Computed values

compound, space group, case, lab value, method, remark, result
Pb2SrIrO6, Fm-3m, at 3 GPa, -, CHGNet 0.3.0 (machine-learned potential), -, atomic volume 15.4 Å^3/atom
CoPtPdNi, Pmmm, -, -, PBEsol, -, total magnetic moment per atom 0.86 Bohr magnetons per atom
Ho₄Mn₃Sb₂Bi₆, P4̄m2, -, -, PBE, -, a 4.448 Å; cell parameter along the c axis 20.06 Å
RbTlBi₂O₄, C2, -, -, PBE, doubtful, lattice parameter b 10.11 Å; cell parameter along the c axis 5.905 Å; longest O bond length in the first coordination shell 2.312 Å
perovskite CsCdF₃, -, -, -, PBE, -, electron band mass 0.41 m0
InI₃, -, sheet, -, r²SCAN, -, CBM depth below vacuum 4.46 eV
ScNaSn, F4̄3m, -, -, PBEsol, -, N(E) within ~0.2 eV of E_F 0.234 states/eV per atom; average v_F 4.340 10⁵ m/s
Hf₂ZrTiS₈, P2/m, +4.5% uniaxial strain parallel to [010], -, PBE+D3(BJ), -, calculated smallest valence-to-conduction band gap at the same k-point 0.439 eV
BaSrTi₂O₆, Cm, "uniaxial [010] strain of -1.5%, laterally clamped", -, PBEsol, -, mean NN distance 2.058 Å; min. Ti–1NN distance 1.868 Å; longest Ti bond length in the first coordination shell 2.110 Å
TaNbB₂, Amm2, -, -, r2SCAN+rVV10, -, N(E) within ~0.2 eV of E_F 0.211 states/eV per atom
KSrCO₃F, P6̄m2, (0001) in-plane biaxial strain of -1%, "unstrained KSrCO3F (P-6m2): volume 16.07 Å³/atom (293 K, diffraction)", PBE, -, atomic volume 16.5 Å^3/atom
Mg₂CdZnO₄, P3m1, shear strain of +6.75% between the [11̄00] and [0001] directions, -, PBE0@PBE, -, calculated electronic band gap 3.12 eV